VSSe [Cm] by DFT-LDA -> calculated band gap 0.00 eV
C4H20B4Cl2N2O6 [P-1], +2.4% uniaxial strain along [010] by r2SCAN+D3(BJ) -> calculated band gap 4.31 eV
SbSe₂ [C2/m], -2% biaxial strain parallel to (001) by r2SCAN+rVV10 -> calculated band gap 0.89 eV
TlFeCl₆ [R3̄], uud spin arrangement by HSE -> calculated band gap 2.13 eV
W₂Ir₃Co₃ [P6̄m2] by GGA-PBEsol -> calculated band gap 0.00 eV
C6H4BCl3N2Se [C2/m], at 1.5 GPa by HSE06+D3(BJ) -> calculated band gap 2.25 eV
Ta₂IrAl₃ [P6₃/mmc] by HSE12s -> calculated band gap 0.00 eV
Hf4Fe4Ir2Rh2AlIn3 [Fmm2] by HSE12s (remark: doubtful) -> calculated band gap 0.93 eV
Fe₈Pt [I4/mmm], FM state by GGA-PBEsol -> calculated band gap 0.00 eV
C₂N₂S [Pbca], +3% biaxial (100) strain at constant perpendicular cell length by RS-DDH -> calculated band gap 6.86 eV
FeCo₂PtN [P4/mmm] by HSE12 -> calculated band gap 0.00 eV
Y₉Al₃SO₂ [P3̄m1], [0001] axis strained uniaxially by -0.75% by HISS -> calculated band gap 0.00 eV
CI₂Se₄ [Pna2₁] by HSE06+D3 -> calculated band gap 2.34 eV
C54 RuAl₂, -1% biaxial strain parallel to (001) by GGA-PBEsol -> calculated band gap 0.00 eV; vs expt.: unstrained RuAl2 (Fddd): band gap = 0.3 eV (polycrystal, 95% dense, Arrhenius fit of resistivity above 500 K)
Pb₃SnS₄ [C2/c], [001] axis strained uniaxially by -1.5% by HSE03 -> calculated band gap 0.22 eV
PbSiGe₂ [Amm2] by HSE -> calculated band gap 0.00 eV
ordered RbTe₀.₇₅Se₀.₂₅ [Pm], +1.5% biaxial strain parallel to (001) by M08-HX -> calculated band gap 3.89 eV
ordered In₀.₁₂₅Ga₀.₈₇₅Se₀.₈₇₅S₀.₁₂₅ [P3m1], +3% biaxial (0001) strain at constant perpendicular cell length by MS2 -> calculated band gap 0.77 eV
Li₃TaO₄ (lithium orthotantalate) [Pmma] by DD-r2SCANH -> calculated band gap 3.51 eV; vs expt.: Li3TaO4 (alloy, Fm-3m): band gap = 4.65 eV
4H-zinc sulfide, +1% biaxial (112̄0) strain at constant perpendicular cell length by GW (G0W0@r2SCAN) -> calculated band gap 3.40 eV; vs expt.: unstrained ZnS (4H, P63mc): band gap = 3.85 eV
Zn₄Ag₄Bi₃Sb [I4mm] by r²SCAN (remark: doubtful: it relaxed to a cell whose proportions differ from the given one's by over 8%) -> calculated band gap 0.00 eV
Cd₄Sb₂Se [I4/mmm] by GGA-PBEsol -> calculated band gap 0.00 eV
BeZnO2 [I-42d] by HSE -> calculated band gap 4.57 eV
ordered In₀.₇₅Ga₀.₂₅As₀.₇₅P₀.₂₅ [P4/mmm], -1.2% biaxial strain parallel to (001) by HSE -> calculated band gap 0.00 eV
TaNi2B4 [Immm], at 1.5 GPa by HSE03 -> calculated band gap 0.00 eV
Ba₆MgAg [I4/mmm] by r²SCAN -> calculated band gap 0.00 eV
CrAsS₄ [C2/m], starting from the C2 structure by HSE -> calculated band gap 1.43 eV
Mg7S5Se2 [R-3m] by HSE -> calculated band gap 2.90 eV
C6H4BBrO2 [C2/c], -2.25% biaxial strain in the (001) plane by HSE06+D3 -> calculated band gap 4.77 eV
Mo₂Ga₂C [P6₃/mmc], [0001] axis strained uniaxially by -1.6% by DFT-LDA -> calculated band gap 0.00 eV; vs expt.: unstrained Mo2Ga2C (P63/mmc): band gap = 0 eV (metallic, no gap)
α-oxygen [C2/m], [010] axis strained uniaxially by +1% by r2SCAN+D3(BJ) -> calculated band gap 2.39 eV
WVSTe3 [P3m1], on the lattice of WMoSTe3 by r2SCAN+rVV10 -> calculated band gap 0.00 eV